HfWC [P3m1] was studied in GGA-PBEsol (remark: without LO-TO splitting), where its top zone-centre optical mode equals 660 cm⁻¹.
Within SevenNet-0 (machine-learned potential), tetragonal Al3 Fe1 Ni3 Zn1 [#99] (remark: without LO-TO splitting) is found to have a top zone-centre optical mode of 332 cm⁻¹.
Within GGA-PBEsol, trigonal Ge3 Si1 Sn2 [#156] (remark: without LO-TO splitting) is found to have a top zone-centre optical mode of 372 cm⁻¹.
Within GGA-PBEsol, NbMoN2 [P-6m2] (remark: without LO-TO splitting) is found to have a top zone-centre optical mode of 642 cm⁻¹.
Within PET-OMat-S (machine-learned potential), Ta2NbC3 [C2/m] (remark: without LO-TO splitting) is found to have a top zone-centre optical mode of 658 cm⁻¹.
orthorhombic Ge2 Hf1 Pt1 [#31] was studied in PET-MAD-S 1.6 (machine-learned potential) (remark: without LO-TO splitting), where its top zone-centre optical mode equals 243 cm⁻¹.
orthorhombic Mo1 Ta2 [#69] was studied in EAM (force field) (remark: without LO-TO splitting), where its top zone-centre optical mode equals 208 cm⁻¹.
Within GGA-PBE, monoclinic As2 Ga4 P1 Sb1 [#8] (remark: without LO-TO splitting) is found to have a top zone-centre optical mode of 333 cm⁻¹.
monoclinic Co4 Hf1 Si4 Zr1 [#12] was studied in MACE-MPA-0 (machine-learned potential) (remark: without LO-TO splitting), where its top zone-centre optical mode equals 470 cm⁻¹.
Within PET-OMat-S (machine-learned potential), tetragonal Hf1 N3 Zr2 [#139] (remark: without LO-TO splitting) is found to have a top zone-centre optical mode of 487 cm⁻¹.
Within MACE-MPA-0 (machine-learned potential), tetragonal As1 Cr1 Fe1 [#129] (remark: without LO-TO splitting) is found to have a top zone-centre optical mode of 234 cm⁻¹. In the lab, As1 Cr1 Fe1 (P-62m) shows a highest zone-centre phonon of 318 cm⁻¹ (295 K, polarised infrared reflectance).
Within PET-MAD-S 1.6 (machine-learned potential), orthorhombic ordered Sc0.6In0.4N [#71] (remark: without LO-TO splitting) is found to have a top zone-centre optical mode of 624 cm⁻¹.
rhombohedral Pb1 S1 Se1 Sn1 [#160] was studied in GGA-PBE (remark: without LO-TO splitting), where its top zone-centre optical mode equals 181 cm⁻¹.
Within GGA-PBEsol, monoclinic ordered Hf0.75Zr0.25N [#12] (remark: without LO-TO splitting) is found to have a top zone-centre optical mode of 535 cm⁻¹.
Within PET-OMat-S (machine-learned potential), orthorhombic Mo1 N2 Ti3 [#44] (remark: without LO-TO splitting) is found to have a top zone-centre optical mode of 633 cm⁻¹.
Within GGA-PBEsol, Mn2SeTe [R3m] (remark: not the ground state; without LO-TO splitting) is found to have a top zone-centre optical mode of 224 cm⁻¹.
rhombohedral Al1 As1 Ga1 Sb1 [#160] was studied in DFT-LDA (remark: without LO-TO splitting), where its top zone-centre optical mode equals 330 cm⁻¹.
orthorhombic O5 Ti1 W1 [#31] was studied in PET-OMAD-S (machine-learned potential) (remark: without LO-TO splitting), where its top zone-centre optical mode equals 976 cm⁻¹.
Within SevenNet-l3i5 (machine-learned potential), MgCdZn2Te4 [Cm] (remark: without LO-TO splitting) is found to have a top zone-centre optical mode of 240 cm⁻¹.
rhombohedral Pb5 S3 Se1 Te1 [#160] was studied in MACE-MPA-0 (machine-learned potential) (remark: without LO-TO splitting), where its top zone-centre optical mode equals 240 cm⁻¹.
trigonal ordered Sn0.5Ge0.25Si0.25 [#156] was studied in GGA-PBE (remark: without LO-TO splitting), where its top zone-centre optical mode equals 314 cm⁻¹.
Within GGA-PBEsol, rhombohedral As1 Bi1 Ga1 In1 [#160] (remark: without LO-TO splitting) is found to have a top zone-centre optical mode of 234 cm⁻¹.
Within PET-OMat-S (machine-learned potential), orthorhombic Fe1 Ge1 Mn2 [#40] (remark: without LO-TO splitting) is found to have a top zone-centre optical mode of 299 cm⁻¹.
tetragonal Mo1 N1 Ti1 [#109] was studied in MACE-MPA-0 (machine-learned potential) (remark: without LO-TO splitting), where its top zone-centre optical mode equals 527 cm⁻¹.